First-principles data

We ran DFT-r2SCAN on Cs2BO2(OH) (Pnma) and found that its heat of formation is -2.00 eV/atom.

When BTe (R-3m, No. 166) is calculated with r2SCAN+rVV10, the heat of formation is 0.13 eV/atom.

We ran r2SCAN+rVV10 on Fr2SnBrCl5 (I4mm, No. 107) and found that its heat of formation is -1.78 eV/atom.

We ran DFT-r2SCAN on cotunnite-type SrH2 (Pnma) and found that its heat of formation is -0.66 eV/atom. In the lab, it shows a formation enthalpy of -180.3 kJ/mol (298 K, standard enthalpy quoted from the National Bureau of Standards tables).

When Na2Sr2Zn (I4/mmm, No. 139) is calculated with DFT-r2SCAN, the heat of formation is -0.08 eV/atom.

We ran DFT-r2SCAN on NaCaF3 (Pnma, No. 62) and found that its heat of formation is -3.66 eV/atom.

When Rb2ZnI4 (P2_1/m, No. 11) is calculated with r2SCAN+rVV10, the heat of formation is -1.30 eV/atom.

When C17H14O (P-1) is calculated with r2SCAN+rVV10, the heat of formation is -0.05 eV/atom.

We ran DFT-r2SCAN on BaCu2F6 (P2_1/m, No. 11) and found that its heat of formation is -2.61 eV/atom.

When MgMnV2O6 (C2/c, No. 15) is calculated with r2SCAN+U, the heat of formation is -2.48 eV/atom.

We ran DFT-r2SCAN on Mn2IrAl (F-43m, No. 216) and found that its heat of formation is -0.54 eV/atom.

We ran DFT-r2SCAN on CaGaSnH (P3m1, No. 156) and found that its heat of formation is -0.47 eV/atom.